PBEsol predicts that KGaH2 (Cmcm, No. 63) has a formation energy per atom of -0.24 eV atom⁻¹. MACE-MPA-0 (machine-learned potential) gives Sr6PbO8 (Fm-3m, No. 225) (remark: without LO-TO splitting) a top zone-centre optical mode of 501 cm⁻¹. evGW0@PBEsol predicts that zinc-blende ZnSe (F-43m) (+3% uniaxial strain along [001]) has a calculated band gap of 2.42 eV. Experiment gives unstrained ZnSe (F-43m) a band gap of 2.6 eV (0 K). r2SCAN gives RhAlCl6 (C2, No. 5) (remark: doubtful: it includes the strain energy of another functional's geometry) a formation energy per atom of -1.32 eV atom⁻¹. optB88-vdW predicts that rhombohedral graphite (carbon) has a V/N of 8.7 A^3/atom. Experimentally, it has a volume of 8.74 Å³/atom (diffraction). HSE06 predicts that TaNi (Cmcm, No. 63) has a minimum optical phonon frequency ω_min at the Γ point (imaginary modes negative) of 115.5 cm⁻¹. rev-vdW-DF2 gives NaBaCaAgBr6 (R3, No. 146) a harmonic average of the effective mass of holes over crystal directions of 2.356 mₑ. r²SCAN+D4 gives rock-salt CaO (Fm-3m) a V/N of 13.7 A^3/atom. As measured, it has a volume of 13.94 Å³/atom (298 K, diffraction). PBEsol gives Al2BP3 (Imm2) (+2.25% biaxial strain in the (001) plane) an energy relative to the unstrained structure of 8.950 meV per atom and an average of the two in-plane principal stresses (tension taken as positive) of 3.635 GPa. r2SCAN predicts that RuAuF6 (R-3, No. 148) (remark: not the ground state) has a minimum optical phonon frequency ω_min at the Γ point (imaginary modes negative) of 70.28 cm⁻¹. r2SCAN predicts that SbSO (I4/mmm, No. 139) (uniaxially strained by +2% along [110]) has a minimum optical phonon frequency ω_min at the Γ point (imaginary modes negative) of -131.3 cm⁻¹. PBEsol predicts that AlTaO4 (Cmmm) has a shear modulus (VRH average) of 124.1 GPa, a modulus of elasticity (Hill average) of 315.1 GPa, a Poisson's ratio from the Hill-averaged bulk and shear moduli of 0.269, an aggregate compressional wave velocity VP of 7.356 km s⁻¹ and a transverse wave speed cT in a polycrystalline solid of 4.132 km s⁻¹.